{"formula": "h-ScN", "xc": "r2SCAN", "mean atomic volume [A^3/atom]": 13, "expt.": "ScN (Fm-3m): volume = 11.46 Å³/atom (diffraction)"}
{"formula": "MgCaO2", "sg": "R-3m, No. 166", "case": "(11-20)-plane biaxial strain: +2%", "xc": "rigid-ion Morse (force field)", "mean atomic volume [A^3/atom]": 12}
{"formula": "ordered MoSe1.5Te0.5", "sg": "Imm2, No. 44", "case": "(010)-plane biaxial strain: +1.5%", "xc": "PET-MAD-S 1.6+D3(BJ) (machine-learned potential)", "mean atomic volume [A^3/atom]": 22}
{"formula": "Ba3ZrRu2O9", "sg": "P-3m1", "xc": "PBE", "mean atomic volume [A^3/atom]": 14, "expt.": "Ba3ZrRu2O9 (P63/mmc): volume = 13.76 Å³/atom (diffraction)"}
{"formula": "ordered W0.25Mo0.75N", "sg": "Fmm2, No. 42", "case": "uniaxial strain ε = +0.8% along [010]", "xc": "PBEsol", "mean atomic volume [A^3/atom]": 10}
{"formula": "WVS4", "sg": "P-3m1, No. 164", "case": "(0001)-plane biaxial strain: -1%", "xc": "PBE+D3(BJ)", "mean atomic volume [A^3/atom]": 17}
{"formula": "fluorite-type SrCl2", "case": "initial structure: fluorite", "xc": "SevenNet-l3i5 (machine-learned potential)", "mean atomic volume [A^3/atom]": 29, "expt.": "volume = 28.23 Å³/atom (diffraction)"}
{"formula": "hexagonal NiSe", "sg": "P63/mmc", "case": "at 2.5 GPa", "xc": "r2SCAN", "mean atomic volume [A^3/atom]": 15, "expt.": "NiSe (P63/mmc) at ambient pressure: volume = 15.55 Å³/atom (diffraction)"}
{"formula": "HfTi4C2N3", "sg": "R3m, No. 160", "case": "(0001)-plane biaxial strain: +1%", "xc": "GFN1-xTB (tight binding)", "mean atomic volume [A^3/atom]": 10}
{"formula": "TiSiO4", "sg": "R-3m, No. 166", "case": "under 8 GPa", "xc": "rigid-ion Morse (force field)", "mean atomic volume [A^3/atom]": 19}
{"formula": "2H-GaSb", "case": "uniaxial strain ε = -1.2% along [11-20]", "xc": "r2SCAN", "mean atomic volume [A^3/atom]": 29}
{"formula": "ordered Mg0.5Zn0.5S0.5Se0.5", "sg": "P3m1, No. 156", "case": "uniaxial strain ε = +1.6% along [0001]", "xc": "PBEsol", "mean atomic volume [A^3/atom]": 23}
{"formula": "TaMn4Al8", "sg": "I4/mmm, No. 139", "xc": "BLYP", "mean atomic volume [A^3/atom]": 14}
{"formula": "Ga2AlAs3", "sg": "Imm2, No. 44", "xc": "GFN1-xTB (tight binding)", "mean atomic volume [A^3/atom]": 23}
{"formula": "Mg4VN4", "sg": "P-43m, No. 215", "case": "(001)-plane biaxial strain: -2.4%", "xc": "PBEsol", "mean atomic volume [A^3/atom]": 12}
{"formula": "ordered Ga0.5Al0.5Sb", "sg": "R3m, No. 160", "xc": "LDA", "mean atomic volume [A^3/atom]": 28}